Simulation summary

According to r2SCAN, V(Fe) (q = 0) in Fe₃Pd₄ (C2/m) (in the iron-rich limit) has a formation enthalpy of 1.29 eV.

At the r2SCAN+rVV10 level, ZrSn₂ (Fddd) shows a V/N of 22.5 Å3/atom.

According to RPBE, the (001) surface of La9Sb5O5 (P4/n) has an E_ads(N) from RPBE of -0.09 eV.

According to r2SCAN, Ba₂HfO₄ (I4/mmm) (NM calculation) has a theoretical minimum direct band gap of 4.04 eV.

According to RPBE, ZrMoN(001) surface (P4/nmm) (slab: large) has an E_ads(N) from RPBE of 1.48 eV.

At the r2SCAN+rVV10 level, BiIn₃S₆(100) surface (P2₁/m) shows a γ_surf of 0.37 J/m^2.

According to r2SCAN, a dilute solid solution of beryllium in Y₄C₅ (Pbam) has a solution energy of Be on the C site of 1.05 eV, a ΔH_sol(Be on C site) at saturation of 1.23 eV and a volume change per Be atom substituting for C of 7.1 Å³.

At the r2SCAN level, Ni₄Al₃Si (R3) shows a V/N of 11.7 Å3/atom.

According to r2SCAN, TlAuO₂(011̄2) surface (R3̄m) has a γ_surf of 0.52 J/m^2.

At the PET-OMat corrected by r2SCAN+U, by classical dynamics level, CaPrCrO₄ (Cmc2₁) (remark: an upper limit) shows a log₁₀ D*(O) (value or upper bound, 1200 K, 2% O vacancies, MD with a DFT-corrected MLIP) of -7.59 cm²/s and a log₁₀ σ_O (ionic, 1200 K, 2% of O sites vacant, value or upper limit) of -2.38 log₁₀ of S/cm.

At the G₀W₀@r2SCAN level, BaSnO₂ (P2₁/c) shows a theoretical QP gap at the G0W0 level of 2.74 eV.

At the r2SCAN level, Tm₂SnTe (I4₁/amd) (remark: 4f moments left out) shows a total magnetic moment per atom of 0.00 μB/atom.

According to r2SCAN+U+rVV10, MnV₂O₅ (Cmcm) has a shear modulus G of 65 GPa and a Young's modulus of 173 GPa.

According to HSE06, Lu₄Hf₃O₁₂ (P1̄) has a theoretical band gap Eg of 6.14 eV.

According to r2SCAN+rVV10, AgCuSiTe₃ (P2₁/m) has a density ρ of 6.78 g/cm3, an E_compound − E_competing phases of 156 meV/atom, an E_coh per atom of 3.22 eV/atom and a D(EF) of 0.41 per eV per atom.

At the the study of adsorption in HSE06 (starting from r2SCAN's structures) level, the (113) surface of TiGeSi (Fdd2) (remark: on one of two sides that nearly tie) shows a HSE06 adsorption energy of H of -0.223 eV.

According to r2SCAN, CuAu-ordered GaAlAs2 (P-4m2) has a V/N of 22.8 Å3/atom.

At the r2SCAN+rVV10 level, TlBiS2 (R-3m) shows a V/N of 26.8 Å3/atom. Experiment gives it a volume of 26.59 Å³/atom (295 K, diffraction).

According to r2SCAN+rVV10, Bi₂O₂Se(001) surface (I4/mmm) has a γ_surf of 0.67 J/m^2.

According to r2SCAN, Arᵢ in Ni₅Ge₂ (P6₃cm) has a ΔM_tot of the cell on adding one Ar atom of 0.00 μB.

At the r2SCAN level, Be(101̄0) surface (P6₃/mmc) shows a r2SCAN E_ads(H₂O, molecular) of -0.53 eV.

According to r2SCAN, SrPb₂Cl₆ (Pnma) has a total magnetic moment per atom of 0.00 μB/atom.

At the HSE06 level, Ba₃WN₄ (Pbca) shows a theoretical minimum direct band gap of 2.94 eV.

According to r2SCAN+U, CaBi₁₆Ni₇O₄₈ (C2/m) has a density ρ of 8.23 g/cm3, an E_compound − E_competing phases of 22 meV/atom and a D(EF) of 0.02 per eV per atom.

At the HSE06 level, V(O) (q = 0) in olivine-type NaErGeO₄ (in the oxygen-rich limit) shows a formation enthalpy of 3.96 eV.

At the r2SCAN+rVV10 level, interstitial H in DyBi (Fm-3m) (remark: 4f moments left out) shows a binding energy (BE) of one additional H atom of -0.77 eV, a V(host + one H atom) − V(host) of -0.6 Å³ and a ΔM_tot of the cell on adding one H atom of 0.00 μB.

According to r2SCAN, Ta₂MoN₂ (P4/nmm) has a bulk elastic modulus of 329 GPa.

At the r2SCAN level, Li4FeNbW2O12 (P1) shows a ΔHf of -2.38 eV/atom.

At the r2SCANh level, Hg₈Zn₇BeS₁₆ (P1) shows a total magnetic moment per atom of 0.00 μB/atom.

According to r2SCAN, Dy₂Rh₃Si(011̄2) surface (R3̄m) has a γ_surf of 1.63 J/m^2.

At the r2SCAN level, Fe2CuGe2 (Pmma) shows a minimum site-exchange energy of two unlike atoms of 0.58 eV.

At the r2SCAN level, Fe₃Rh₄Si(112̄0) surface (R3̄m) shows a work function Φ of 4.80 eV.